| formula | space group | case | functional | remark | result | expt. |
|---|---|---|---|---|---|---|
| ScIr2Al3 | P6/mmm | - | BLYP | doubtful: it includes the strain energy of another functional's geometry | E_f -0.83 eV/atom | - |
| Sr2Cd2SiGe | P4mm | - | DFT-PBEsol | - | elastic stiffness coefficient c33 81.72 GPa; elastic stiffness coefficient c44 29.92 GPa; Hill-averaged Poisson ratio 0.239; aggregate compressional wave velocity VP 4.002 km/s; shear sound speed (polycrystalline) 2.344 km/s; elastic-constant Debye temperature TD 264.2 K | - |
| Al6P2AsSb3 | P3m1 | (11-20) in-plane biaxial strain of +3%, no out-of-plane cell relaxation | optB88-vdW | - | energy difference ΔE with respect to the unstrained lattice 20.02 meV/atom; mean in-plane stress σ∥ (positive = tensile) 3.947 GPa | - |
| Ag5Pt | Cmmm | on the lattice of Rh5Pt | DFT-HSE06 | - | density of electronic states g(E) within roughly 0.2 eV on either side of the Fermi level 0.187 states/eV per atom | - |
| Sc2S3 | R-3c | - | PET-OMAD-S (machine-learned potential) | - | direction-averaged lattice contribution to the thermal conductivity at 300 K 5.611 W/m·K; κL (⊥ c, 300 K) 4.888 W/m·K; lattice thermal conductivity in the c direction at 300 K 7.057 W/m·K; average κL at 300 K (isotopically pure) 5.628 W/m·K | - |
| PtNi5 | P-6m2 | - | DFT-PBEsol | - | length of lattice vector a 2.565 angstrom; c-axis lattice parameter 12.10 angstrom; calculated density 11.76 g/cc; mean nearest-neighbor separation 2.455 angstrom; shortest center-to-vertex distance in the Pt coordination polyhedron 2.565 angstrom; distance from Pt to its farthest first-shell neighbor 2.642 angstrom | - |
| zinc-blende MgSe | F-43m | -2.25% biaxial strain parallel to (110) | DFT-r2SCAN | doubtful | direction-averaged lattice contribution to the thermal conductivity at 300 K 26.20 W/m·K; average κL at 300 K (isotopically pure) 28.76 W/m·K | - |
| CsRb2MgCl5 | Immm | lattice fixed to that of CsRb2MgBr5 | HSE06+BSE | - | binding energy E_bind of the lowest momentum-direct exciton 1.056 eV; spectral position of the lowest-energy bright exciton 4.555 eV; index of refraction at 589 nm (excitons included) 1.687 | - |
| CdAlSiN3 | P21 | +3% biaxial strain parallel to (100) | DFT-r2SCAN | without LO-TO splitting | highest-frequency Γ mode without LO–TO splitting 871 cm-1 | - |
| Rb4PdPtSe4 | C2/m | - | DFT-PBEsol | doubtful | hole conductivity effective mass (directional harmonic mean) 1.311 m_e | - |
| TaPt2S5Te | Cm | - | r²SCAN+D3(BJ) | - | density of electronic states g(E) within roughly 0.4 eV on either side of the Fermi level 0.239 states/eV per atom; frequency of the highest optical mode at Γ in the computed cell 389.3 cm-1 | - |
| InGaS2 | Pmn21 | -2.4% uniaxial strain along [010] | r²SCAN0 | - | calculated direct band gap 3.819 eV | - |
| NiLi7 | Fm-3m | - | DFT-PBEsol | without LO-TO splitting | highest-frequency Γ mode without LO–TO splitting 456 cm-1 | - |
| Ag5AuCu2 | I4/mmm | - | EAM (force field) | - | bulk modulus K 122 GPa | - |
| W | - | - | DFT-r2SCAN | - | bulk resistivity at room temperature 5.0 μΩ-cm | resistivity 5.5 μΩ cm (bulk value) |
| BaCu4As2 | Cmmm | - | DFT-r2SCAN | - | atomic volume 18.5 Å³/atom | BaCu4As2 (R-3m): volume 18.09 Å³/atom (diffraction) |
| Zr2Si3C5 | I-4m2 | - | BEEF-vdW | - | E_f -0.10 eV/atom | - |
| BaMnSO | P21/m | lattice fixed to that of BaCoSO | vdW-DF-C09 | - | largest local spin magnetic moment μ_spin 4.048 μB | - |
| HfTa2AlC4 | Pmmm | - | r²SCAN-L | - | density of electronic states g(E) within roughly 0.2 eV on either side of the Fermi level 0.198 states/eV per atom | - |
| ZnO | - | strained +2.25% in shear between [0001] and [1-100] | DFT-r2SCAN | - | energy difference ΔE with respect to the unstrained lattice 0.737 meV/atom; shear stress 0.872 GPa | - |
| CdPbSe2 | C2/m | - | rev-vdW-DF2 | - | CBM effective mass 0.24 m_e | - |
| LiTl2GaF6 | P-3m1 | - | HISS | - | calculated direct band gap 6.535 eV | - |
| Mo2BGe | P63/mmc | - | DFT-PBEsol | without LO-TO splitting | highest-frequency Γ mode without LO–TO splitting 651 cm-1 | - |
| tetrataenite (NiFe) | - | - | MACE-MPA-0 (machine-learned potential) | - | atomic volume 11.4 Å³/atom | volume 11.49 Å³/atom (diffraction) |
| BaPd2Al | Pmmn | - | PET-OMat-S (machine-learned potential) | - | atomic volume 24.6 Å³/atom | - |
| MgLaCuP2 | P3m1 | (11-20) in-plane biaxial strain of -2.4%, no out-of-plane cell relaxation | DFT-PBEsol | without LO-TO splitting | highest-frequency Γ mode without LO–TO splitting 404 cm-1 | - |
| 2H-TaS2 | P63/mmc | - | rev-vdW-DF2 | - | minimum optical phonon frequency ω_min at the Γ point (imaginary modes negative) 28.65 cm-1 | - |
| Cd5S2Se2Te | R3m | - | DFT-HSE06 | - | density of electronic states g(E) within roughly 0.2 eV on either side of the Fermi level 0.089 states/eV per atom | - |
| Ge2N2O | Cmc21 | - | DFT-PBEsol | without LO-TO splitting | highest-frequency Γ mode without LO–TO splitting 882 cm-1 | - |
| CaMgGe | P4/nmm | - | DFT-HSE06 | - | CBM effective mass 0.40 m_e | - |
| Nb4Ti2Mo3 | P-3m1 | - | DFT-PBEsol | - | bulk modulus K 195 GPa | - |
| CsRbLi3I5 | Cm | - | DFT-PBEsol | - | minimum optical phonon frequency ω_min at the Γ point (imaginary modes negative) 29.53 cm-1 | - |